Simulation summary

Cu<sub>4</sub>NiCo<sub>3</sub> (space group C2, No. 5), -1% (100) biaxial strain | EAM (force field) | volume: 11.2 Å³ per atom
Al<sub>3</sub>GaAsSb<sub>3</sub> (space group Cm, No. 8), -1% (100) biaxial strain | GGA-PBEsol | volume: 27.1 Å³ per atom
MoWS<sub>4</sub> (space group R3m, No. 160), +2.4% (0001) biaxial strain | PBE+D3(BJ) | hole mass (harmonic mean over directions): 0.567 m_e | energy relative to the unstrained cell: 17.12 meV/atom | mean in-plane stress, positive in tension: 6.510 GPa
cesium magnesium fluoride (space group Pm-3m, No. 221), +2.4% biaxial strain in (001), no Poisson relaxation | GW (G0W0 from PBE) | theoretical smallest direct gap: 10.15 eV
GaLiCs<sub>2</sub>H<sub>4</sub>F<sub>2</sub> (space group C2/m, No. 12), +2% strain along the [001] axis, no transverse cell relaxation | GGA-PBEsol | static dielectric constant: 9.6
W2MoReS8 (space group P3m1), -1.6% biaxial strain in the (0001) plane | GFN1-xTB (tight binding) (remark: doubtful: it relaxed to a cell whose proportions differ from the given one's by over 8%) | density of states within about 0.4 eV of the Fermi level: 0.235 states/eV per atom | energy relative to the unstrained cell: 6.169 meV/atom | mean in-plane stress, positive in tension: -3.510 GPa
Sn<sub>2</sub>HfSe<sub>6</sub>, 2D sheet | CHGNet 0.3.0 (machine-learned potential) | mean in-plane Young's modulus of the sheet: 13.39 N/m
GaYBa<sub>2</sub>Te<sub>5</sub> (space group Cmc2<sub>1</sub>, No. 36), under uniaxial strain of -2.4% in the [001] direction | GGA-PBE | theoretical band gap: 0.29 eV [observed: unstrained GaYBa2Te5 (Cmc21): band gap = 1.08 eV (powder, diffuse reflectance)]
PtTiSi<sub>2</sub> (space group P4/mmm, No. 123) | BLYP | theoretical band gap: 0.00 eV
vanadium(II) bromide (space group P-3m1, No. 164) | LDA (VWN) (remark: not the ground state) | net magnetic moment: 1.00 μB per atom
VSnS2Se2 (space group P3m1) | r2SCAN+D3(BJ) | net magnetic moment: 0.17 μB per atom
Al<sub>11</sub>Mn<sub>4</sub> (space group P-1, No. 2), +3.6% (100) biaxial strain | r2SCAN meta-GGA | theoretical band gap: 0.00 eV